Experimentally, Zn2MgO3 (alloy, P63mc) has a band gap of 3.99 eV (film, optical transmission). With hybrid DFT (HSE06), we obtain for Zn2MgO3 (#119) a computed band gap Eg of 3.17 eV.

Calculations on CaSrNCl (#187) with DFT (r2SCAN) yield a formation enthalpy of -1.73 eV atom⁻¹.

With DFT-LDA, we obtain for Pb2AlFe4V (#166) (remark: doubtful: it includes the strain energy of another functional's geometry) a formation enthalpy of 0.21 eV atom⁻¹.

With hybrid DFT (HSE06), we obtain for Al5P3As2 (R3m) a formation enthalpy of -0.68 eV atom⁻¹.

With DFT (r2SCAN), we obtain for Sc3YO8 (#8) (-0.8% biaxial strain in the (010) plane) a unit cell dimension a of 12.76 Å, a unit-cell edge length b of 3.492 Å, a cell parameter along the c axis of 6.568 Å, a density ρ of 4.401 g/cm³, a mean NN distance of 1.895 Å and a shortest Sc nearest-neighbour distance of 2.045 Å.

Calculations on Mn2Ni3Co (#156) with HSEsol (remark: doubtful: the cell isn't fully relaxed) yield an average DOS within approximately ±0.2 eV of the Fermi level of 0.361 states/eV per atom, a spin polarisation in the vicinity of the Fermi level of -39.30 % and a maximum local spin moment of 3.989 μ_B.

With Hartree-Fock, we obtain for Pb5Se4Te (R3m) a cell volume per atom of 40.9 Å3/atom.

With DFT (PBEsol), we obtain for MgCdIn4O8 (F-43m) a static dielectric constant ε0 of 10.4.

With DFT (PBEsol), we obtain for RhAgRbKF6 (#216) a cell volume per atom of 15.9 Å3/atom.

Calculations on Cu2MgCa3 (#123) (+1% biaxial strain in the (100) plane, other dimensions held) with DFT (PBEsol) yield an average DOS within approximately ±0.2 eV of the Fermi level of 0.829 states/eV per atom, a total energy per atom referenced to zero strain of 1.239 meV per atom and an average in-plane stress (tensile positive) of 0.749 GPa.

With BEEF-vdW, we obtain for TiHf2N2 (#166) (+2.25% shear strain between [0001] and [1-100]) a computed band gap Eg of 0.00 eV.

Calculations on GaIn2Co6Sc3 (#12) with BEEF-vdW yield a formation enthalpy of -0.25 eV atom⁻¹.

With DFT (PBEsol), we obtain for Y3Sc2In2N7 (I4/mmm) (remark: without LO-TO splitting) a maximum zone-center phonon frequency (no LO-TO splitting) of 645 cm⁻¹.

Calculations on RhAg2CsF6 (#148) (+0.8% uniaxial strain along [11-20]) with HSE12s+SOC yield a computed band gap Eg of 4.48 eV.

With MACE-MPA-0 (machine-learned potential), we obtain for Ti2NSb (#160) a formation enthalpy of -1.06 eV atom⁻¹.

Calculations on LaAuS2 (P21/m) (+3.6% uniaxial strain along [100], other dimensions held) with HSEsol yield a computed band gap Eg of 2.28 eV.

Calculations on PdAu6 (#123) with DFT (PBEsol) yield a cell volume per atom of 17.9 Å3/atom.

With PBEsol+D3(BJ), we obtain for Ca3SrGe2O8 (#6) a cell volume per atom of 11.9 Å3/atom.

With vdW-DF3-opt1, we obtain for GaO (Imm2) (-1% uniaxial strain along [010]) a computed band gap Eg of 1.52 eV.

With hybrid DFT (HSE06), we obtain for GeSnO4 (Cc) (remark: doubtful: it includes the strain energy of another functional's geometry) a formation enthalpy of -1.49 eV atom⁻¹.

With DFT (r2SCAN), we obtain for Hf2N2Se (#164) a cell volume per atom of 15.0 Å3/atom.

Calculations on NbLi3O4 (#139) (at 6 GPa) with hybrid DFT (HSE06) yield a computed direct gap Eg,dir of 2.701 eV.

With HSE06+D3, we obtain for H3OI (#160) (on the lattice of H3OBr) a computed band gap Eg of 5.32 eV.

Calculations on AlMnF5 (#71) (+0.8% biaxial strain in the (100) plane) with DFT (r2SCAN) yield a net spin moment of 0.71 Bohr magnetons per atom.